HISS gives rhombohedral ordered Sn₀.₄Si₀.₂Ge₀.₄ (space group R3m, rhombohedral) an atomic volume of 26.4 Å3/atom.
HSE06 gives orthorhombic BeSiAs₂ (space group Pna2₁, orthorhombic) an atomic volume of 18.9 Å3/atom.
TPSSh gives tetragonal Ca₄BiS₂I (space group I4/mmm, tetragonal) an atomic volume of 28.9 Å3/atom.
r²SCAN predicts that rhombohedral CrPdFeNi₃ (space group R3m, rhombohedral) (remark: not the ground state) has an atomic volume of 12.4 Å3/atom.
PBEsol gives rhombohedral Sc₂InYN₄ (space group R3m, rhombohedral) an atomic volume of 12.3 Å3/atom.
BEEF-vdW predicts that monoclinic Li₂LuBiTe₄ (space group P2/m, monoclinic) has an atomic volume of 29.6 Å3/atom.
SOGGA predicts that orthorhombic ordered W₀.₅Mo₀.₅O₂ (space group Imm2, orthorhombic) has an atomic volume of 16.8 Å3/atom.
PBEsol gives tetragonal Cu₂YGaS₄ (space group I4̄, tetragonal) an atomic volume of 20.3 Å3/atom.
BEEF-vdW predicts that tetragonal Y₃Ni₂Au (space group P4/mmm, tetragonal) has an atomic volume of 21.0 Å3/atom.
r²SCAN predicts that HfNb2MoC4 (space group P2/m) has an atomic volume of 11.3 Å3/atom.
rev-vdW-DF2 gives scheelite-type YVO₄ an atomic volume of 11.9 Å3/atom. Experimentally, YVO4 (I41/amd) has a volume of 13.28 Å³/atom (diffraction).
PBEsol predicts that orthorhombic Ru₃CN₂ (space group Amm2, orthorhombic) has an atomic volume of 10.3 Å3/atom.